Computed values

We ran GGA-PBEsol on Li2YGaTe4 (space group I-4, #82) and found that its shear modulus (Hill average) is 5.63 GPa, its Young's modulus (Hill average) is 15.72 GPa, its elastic constant C11 is 29.76 GPa, its elastic constant C12 is 21.33 GPa and its elastic constant C13 is 23.66 GPa.

As measured, unstrained Si (Ia-3) has a volume of 18.26 Å³/atom (diffraction). When Si (space group Ia-3, #206) (-1.6% isotropic strain within the (001) plane) is calculated with PET-MAD-S 1.6 (machine-learned potential), the volume is 17.9 Å³/atom.

When CdZrPbO5 (space group P-1, #2) is calculated with r²SCAN, the computed smallest direct gap is 1.791 eV.

We ran MACE-MPA-0 (machine-learned potential) on SrMgS2O8 (space group R-3, #148) and found that its elastic constant C44 is 32.49 GPa, its Poisson's ratio (Hill average) is 0.219, its longitudinal speed of sound in a polycrystal is 5.409 km/s, its transverse speed of sound in a polycrystal is 3.245 km/s and its elastic Debye temperature is 463.2 K.

When LaAu2Ge2 (space group I4/mmm, #139) is calculated with GGA-PBEsol, the density of states within about 0.2 eV of the Fermi level is 0.287 states/eV per atom, the Drude plasma energy (mean over directions) is 4.859 eV, the Drude plasma energy (in the basal plane) is 4.631 eV, the Drude plasma energy (along c) is 5.285 eV, the resistivity times mean free path, ρλ (mean over directions) is 17.31 10⁻¹⁶ Ω m² and the resistivity times mean free path, ρλ (in the basal plane) is 19.27 10⁻¹⁶ Ω m².

We ran GGA-PBEsol on WB4 (space group P6_3/mmc, #194) and found that its volume is 8.2 Å³/atom.

When TaW2MoP4 (space group Pmm2, #25) is calculated with vdW-DF2, the density of states within about 0.2 eV of the Fermi level is 0.531 states/eV per atom.

When Ti2Pt2NiCuAl2 (space group P-4m2, #115) is calculated with r²SCAN, the lowest optical phonon at the zone centre (negative if imaginary) is 22.07 cm⁻¹.

We ran r2SCAN+D3(BJ)+SOC on Hf3STe3Se2 (space group P1, #1) (remark: doubtful: the gap is so narrow that the bands may be crossed or inverted) and found that its computed band gap is 0.03 eV.

We ran r²SCAN on HgZnTe2 (space group Pmc21) and found that its volume is 31.8 Å³/atom.

We ran PET-MAD-S 1.6 (machine-learned potential) on ordered Mg0.75Hg0.25O (space group C2/m, #12) and found that its volume is 10.7 Å³/atom.

We ran HSE on HgZn2Te3 (space group P3m1) (+2.4% shear strain between [1-100] and [11-20]) and found that its computed smallest direct gap is 1.008 eV, its energy relative to the unstrained cell is 1.249 meV/atom and its shear stress is 0.536 GPa.

We ran GGA-PBEsol on PoGa2S4 (space group I4/m, #87) and found that its volume is 23.5 Å³/atom.

We ran GGA-PBEsol on NbV2RuN4 (space group P3m1) and found that its lowest optical phonon at the zone centre (negative if imaginary) is 107.7 cm⁻¹.

When InGa2BP4 (space group R3m, #160) (+1% isotropic strain within the (0001) plane) is calculated with GGA-PBEsol (remark: without LO-TO splitting), the highest zone-center phonon frequency is 708 cm-1.

We ran GGA-PBEsol on BaCaMg2In2 (space group P-3m1, #164) and found that its bulk modulus is 32 GPa.